Computed values

Task: estimate the LDA result for NiSi2 in Fm-3m (at 2 GPa).
Answer: volume per atom 13 Å3/atom
As measured, NiSi2 (Fm-3m) at ambient pressure has a volume of 13.17 Å³/atom (diffraction).